DFT results

Within r2SCAN, 1T-PdSe$_2$ (under uniaxial strain of +1.2% in the [0001] direction) is found to have a calculated electronic band gap of 0.00 eV. In experiments on unstrained PdSe2 (layered pentagonal, Pbca), the band gap is 0.49 eV (300 K, photoconductor spectral response).
Within r2SCAN, rhombohedral Ba$_2$BiBr (space group R-3m) ((0001) plane strained biaxially by -2%) is found to have a total energy per atom referenced to zero strain of 4.600 meV/atom and an average in-plane normal stress (+ tensile, − compressive) of -0.817 GPa.
Within SevenNet-0 (machine-learned potential), CoPt2Pd3 (space group R32) is found to have a min. optical phonon freq. at Γ (imag. as negative) of 66.54 1/cm.
Within r2SCAN, orthorhombic BaAuSn (space group Pmmm) (remark: doubtful: it includes the strain energy of another functional's geometry) is found to have a relative total energy (P-6m2 phase taken as zero) of 32.52 meV/atom.
Within SCAN+rVV10, trigonal HfNbPtS$_6$ (space group P3m1) (+2% [11-20] uniaxial strain, lateral dimensions fixed) is found to have an optical reflectivity at a wavelength of 589 nm of 35.25 %, a real part of the complex refractive index at 589 nm of 3.692, a k (589 nm) of 0.889, a real part of the complex refractive index at 193 nm of 2.296 and a k (193 nm) of 1.773.
Within MVS, Pd8Sn3 (space group C2/m) (remark: doubtful: the average over energy may be far from the value at the Fermi level itself, and can even change the other way) is found to have a D(E) averaged from about 0.4 eV below to about 0.4 eV above E$_F$ of 0.378 states/eV per atom.
Within HSE06+D3(BJ), orthorhombic C$_5$H$_5$BrClN (space group Pca2$_1$) (at 1 GPa) is found to have a calculated smallest direct gap of 4.034 eV.
Within HSE06, tetragonal HfFe$_2$In (space group P4/mmm) (constrained to the TiFe$_2$In lattice) is found to have a net spin moment of 0.78 Bohr magnetons per atom.
Within EAM (force field), orthorhombic Ti$_2$Co$_3$Al (space group Cmmm) is found to have an atomic volume of 14.0 A^3/atom.
Within MS-B86bl, tetragonal CuAl$_2$NSe$_2$ (space group I-4m2) is found to have an atomic volume of 17.3 A^3/atom.
Within r2SCAN, Ti2Si2CrC5 (space group P3m1) is found to have a net spin moment of 0.20 Bohr magnetons per atom.
Within PBEsol, rhombohedral In$_2$PbFeCl$_6$ (space group R-3) (under uniaxial strain of -1.6% in the [11-20] direction) is found to have a c-axis lattice parameter of 16.85 Å, a density of 4.350 g cm⁻³, a mean nearest-neighbour (NN) spacing of 2.595 Å, a minimum distance from In to its nearest neighbors of 3.082 Å, a distance from In to its farthest first-shell neighbor of 3.201 Å and an average strain perpendicular to the loading direction of 0.746 %.
rhombohedral ordered Hg$_{0.8}$Cd$_{0.2}$Se$_{0.4}$Te$_{0.6}$ (space group R3m) (constrained to the Hg$_4$ZnSe$_2$Te$_3$ lattice) was studied in HSE06, where its calculated electronic band gap equals 0.00 eV.
monoclinic CsY$_5$S$_8$ (space group C2/m) was studied in MACE-MPA-0 (machine-learned potential) (remark: without LO-TO splitting), where its highest Γ-point phonon frequency equals 325 1/cm.
orthorhombic FePd$_6$Ni$_2$ (space group Fmmm) ((001) plane strained biaxially by +1.2%) was studied in r2SCAN, where its D(E) averaged from about 0.2 eV below to about 0.2 eV above E$_F$ equals 0.664 states/eV per atom, its DOS spin polarization near E$_F$ equals -58.84 % and its largest local magnetic moment (spin contribution) equals 3.429 Bohr magnetons.
RuLaBa$_2$O$_6$ (space group R-3, No. 148) (ε_[0001] = +1%, uniaxial) was studied in LDA, where its largest local magnetic moment (spin contribution) equals 1.874 Bohr magnetons. Experiment gives unstrained RuLaBa2O6 (P-1) an ordered moment of 1.96 μB (powder, for Ru, neutron diffraction).
Nb3W7 (space group C2/m) was studied in r2SCAN, where its D(E) averaged from about 0.2 eV below to about 0.2 eV above E$_F$ equals 0.417 states/eV per atom.
monoclinic VOI (space group P2/c) was studied in PBEsol+DMFT, where its calculated electronic band gap equals 0.00 eV.
tetragonal BaCdAsF (space group P4/nmm) (under uniaxial strain of +0.75% in the [001] direction) was studied in PBEsol, where its min. optical phonon freq. at Γ (imag. as negative) equals 58.02 1/cm.
monoclinic PdAu$_2$In$_6$ (space group C2/m) (C2/m configuration) was studied in PET-OMat-S (machine-learned potential), where its heat of formation equals -0.32 eV atom⁻¹.
Co11Si5 (space group Pm-3m) was studied in MS-PBEl, where its D(E) averaged from about 0.4 eV below to about 0.4 eV above E$_F$ equals 0.397 states/eV per atom, its DOS spin polarization near E$_F$ equals 11.91 % and its largest local magnetic moment (spin contribution) equals 1.424 Bohr magnetons.
Within AM05, tetragonal ordered Sr$_{0.5}$Ca$_{0.5}$NiO$_2$ (space group I4/mmm) is found to have a net spin moment of 0.16 Bohr magnetons per atom.
Within r2SCAN, tetragonal Nb$_3$Al$_2$ (space group P4/mbm) (at 10 GPa) is found to have an atomic volume of 16.2 A^3/atom.
Within r2SCAN, orthorhombic TiZr$_2$C$_2$ (space group Immm) ((001) plane strained biaxially by +2%) is found to have an atomic volume of 14.9 A^3/atom.
monoclinic La$_5$Si$_4$ (space group C2/m) was studied in PBEsol, where its D(E) averaged from about 0.2 eV below to about 0.2 eV above E$_F$ equals 0.875 states/eV per atom.
AgIrCu2Al2 (space group Fmm2) was studied in HSE06, where its D(E) averaged from about 0.2 eV below to about 0.2 eV above E$_F$ equals 0.230 states/eV per atom.
Within PET-OMat-S (machine-learned potential), orthorhombic Mg$_2$Gd$_3$Cd (space group Cmmm) is found to have a min. optical phonon freq. at Γ (imag. as negative) of 33.66 1/cm.
MnCo3 (space group P4/mmm) was studied in LDA, where its D(E) averaged from about 0.2 eV below to about 0.2 eV above E$_F$ equals 1.599 states/eV per atom, its DOS spin polarization near E$_F$ equals -24.22 % and its largest local magnetic moment (spin contribution) equals 2.549 Bohr magnetons. Measurements on Co0.75Mn0.25 (alloy, Fm-3m) find an ordered moment of 0.6 μB (for Co, average moment).
Within PBEsol, tetragonal AgCu (space group P4/mmm) (under uniaxial strain of -1% in the [100] direction) (remark: doubtful) is found to have a Fermi-surface average of v$_F$ of 11.54 10⁵ m/s and a uniaxial stress (tension positive) of -0.731 GPa.
trigonal ZrTaBSn (space group P3m1) was studied in PET-MAD-S 1.6 (machine-learned potential), where its heat of formation equals -0.54 eV atom⁻¹.
Within PET-OMat-S (machine-learned potential), cubic NiSeTe (space group P2$_1$3) (at 7.5 GPa) is found to have an atomic volume of 18.1 A^3/atom.
Sc2In3AlN6 (space group P3m1) was studied in GW (G0W0@r2SCAN), where its calculated smallest direct gap equals 2.448 eV.